crystal; symmetry; case; functional; remark; result; experimental value
delafossite LaCuO2; R-3m; -1.2% biaxial strain in the (0001) plane; HSE06; -; lowest optical phonon frequency at Γ (imaginary shown as negative) 117.5 1/cm; -
Ca2BiSbO6; C2/m; -; BLYP; -; computed minimum vertical band gap 2.991 eV; -
AgMg2GaS4; I-42m; -; r2SCAN; -; V/N 22 Å³/atom; -
MnIrCo4; F-43m; -; r²SCAN+rVV10; -; "near-Fermi-level density of states (DOS, window half-width ≈ 0.2 eV) 0.681 states/eV per atom; spin polarization near the Fermi level -63.68 %; largest local magnetic moment (spin contribution) 3.770 μB"; -
InSnSb; F-43m; in the unit cell of AgSnSb; HSE06; -; computed bandgap 0.0 eV; -
CaAg5In; I-4m2; -; r2SCAN; -; formation energy from the elements -0.2 eV per atom; -
Cd6Zn2SSe7; P3m1; +4.5% (0001) biaxial strain; PBEsol; -; "energy relative to the unstrained structure 27.68 meV atom⁻¹; half-trace of the in-plane stress tensor (compression negative) 3.586 GPa"; -
HgCl2; P3m1; -; DD-r²SCANH; -; computed minimum vertical band gap 4.331 eV; HgCl2 (Pnma): optical gap = 4.45 eV (300 K, optical absorption edge)
Y2AsSe; Pmmn; -; r2SCAN; -; computed bandgap 0.0 eV; -
AgIrS2; R-3m; -; MACE-MPA-0 (machine-learned potential); without LO-TO splitting; highest Γ-point phonon frequency 340 1/cm; -
In4Bi3SbS12; Pm; -; HSE06; doubtful: it includes the strain energy of another functional's geometry; energy relative to the composition-weighted average of InSbS3 and InBiS3 in their Pnma forms 0.844 meV atom⁻¹; -
HfPtGe2; P4/nmm; -; WC; -; near-Fermi-level density of states (DOS, window half-width ≈ 0.2 eV) 0.492 states/eV per atom; -